Formula & Space group & Case & Functional & Mean atomic volume [Å³/atom] & experimental value \\
\hline
Sr3In2P4 & Pnnm, #58 & - & r2SCAN+rVV10 & 26.6 & - \\
CsAuTe & Pmma & - & rev-vdW-DF2 & 39.4 & volume 39.55 Å³/atom (diffraction) \\
InP3O9 & Cc, #9 & - & DFT (r2SCAN) & 13.3 & volume 13.12 Å³/atom (diffraction) \\
BaAl4O7 & Pnma & - & DFT (r2SCAN) & 13.5 & - \\
YCu4Si2 & Cmmm, #65 & - & DFT (r2SCAN) & 14.4 & - \\
PrPd4Sb2 & P42/mnm, #136 & - & DFT (r2SCAN) & 19.7 & - \\
CuAlSeS & I212121, #24 & - & r2SCANh & 19.9 & - \\
Li2Ni2Si & R-3m, #166 & - & DFT (r2SCAN) & 11.2 & - \\
NdCdAsO & P4/nmm, #129 & - & DFT (r2SCAN) & 20.1 & - \\
double perovskite Ba2CoReO6 & - & - & r2SCAN+U & 13.3 & - \\
Ca2Si2As3P & C2, #5 & - & r2SCANh & 23.5 & - \\
SrO2 & P21/m, #11 & NSP calculation & DFT (r2SCAN) & 14.4 & SrO2 (I4/mmm): volume 13.76 Å³/atom (diffraction) \\